Computed values

At the r2SCAN level, tetragonal Rh₂YB₂C (I4/mmm, no. 139) shows a field gradient Vzz (Y) of -0.22 ×10²¹ V/m², a field gradient's asymmetry (Y) of 0.00, a field gradient Vzz (Rh) of 12.5 ×10²¹ V/m², a field gradient's asymmetry (Rh) of 0.00, a field gradient Vzz (B) of -1.47 ×10²¹ V/m² and a field gradient's asymmetry (B) of 0.00.
At the r2SCAN+rVV10 level, tetragonal CrCaC (P4/nmm, no. 129) shows a plasma frequency of 2.73 eV, a rms Fermi velocity of 3.20 ×10⁵ m/s, a resistivity times mean free path of 23.3 ×10⁻¹⁶ Ω m², a lowest plasma frequency of 1.61 eV, a highest plasma frequency of 3.14 eV and a resistivity times mean free path along best axis of 17.7 ×10⁻¹⁶ Ω m².
According to r2SCAN+rVV10, rhombohedral GdFrSe₂ (R3̄m, no. 166) has a mean spins with what they induce (Gd) of 7 μB.
According to r2SCAN, Ni4CuZn5 (P4/mmm) has a states at the Fermi level per eV per atom of its element (Ni 3d) of 0.40, a states at the Fermi level per eV per atom of its element (Cu 3d) of 0.078 and a states at the Fermi level per eV per atom of its element (Zn 3d) of 0.010.
According to r2SCAN, monoclinic Sc₆NiSe₅ (C2/m, no. 12) has a mean Bader charge (Ni) of -2.43 e, a mean Bader charge (Sc) of 1.60 e and a mean Bader charge (Se) of -1.43 e.
At the r2SCAN+rVV10 level, rhombohedral Bi₂Sr₃Se₆ (R3̄m, no. 166) shows a hydrostatic bulk modulus of 38.1 GPa.
At the r2SCAN+rVV10 level, La4AsTe7 (P-4m2) shows a states at Fermi level with spin-orbit coupling of 0.15 per eV per atom.
According to HSE06, monoclinic NpAg₂Cs₂Se₄ (C2/m, no. 12) has a calculated least direct gap of 1.57 eV.
At the r2SCAN level, orthorhombic Al₂RhSc (Cmcm, no. 63) shows a unscreened plasma energy of free electrons of 4.61 eV, a least unscreened plasma energy over polarisations of 4.39 eV, a lowest plasmon of 15.74 eV, a plasmonic quality −ε1/ε2 at 633 nm of 0.25, a sunlight absorbed by an opaque piece of 40 % and a daylight through a 10 nm film of 31 %.
At the r2SCAN+rVV10 level, monoclinic C₅H₈CuO₅ (P2₁/c, no. 14) shows a site moments (Cu) of 0.70 μB.
According to r2SCAN, hexagonal Ga₃Pd₂Sc₃ (P6̄2m, no. 189) has a plasma frequency of 4.02 eV, a rms Fermi velocity of 4.48 ×10⁵ m/s, a resistivity times mean free path of 14.9 ×10⁻¹⁶ Ω m², a lowest plasma frequency of 2.83 eV, a highest plasma frequency of 5.70 eV and a resistivity times mean free path along best axis of 7.98 ×10⁻¹⁶ Ω m².
According to r2SCAN, tetragonal GaY₂LaC (P4/mmm, no. 123) has a nearest neighbours (Y–C) of 2.45 Å, a nearest neighbours (La–C) of 2.57 Å and a nearest neighbours (La–Ga) of 3.47 Å.
At the r2SCAN level, tetragonal GaZnCu₂S₄ (I4̄2m, no. 121) shows a unscreened plasma energy of free electrons of 2.72 eV, a least unscreened plasma energy over polarisations of 2.48 eV, a lowest plasmon of 1.45 eV, a width of clear window above plasmon of 0.47 eV, a sunlight absorbed by an opaque piece of 70 % and a daylight through a 10 nm film of 91 %.
According to r2SCAN+rVV10, CeSbTe (P4/nmm) has a largest spin moment within a sphere of 0.93 μB.
At the HSE06 level, orthorhombic YOF (Pnma, no. 62) shows a calculated band gap of 7.2 eV. In the lab, YOF (R-3m) shows a band gap of 7.2 eV (powder).
At the r2SCAN level, monoclinic CeTl₃F₇ (Cm, no. 8) shows a r2SCAN gap without the coupling of 1.83 eV.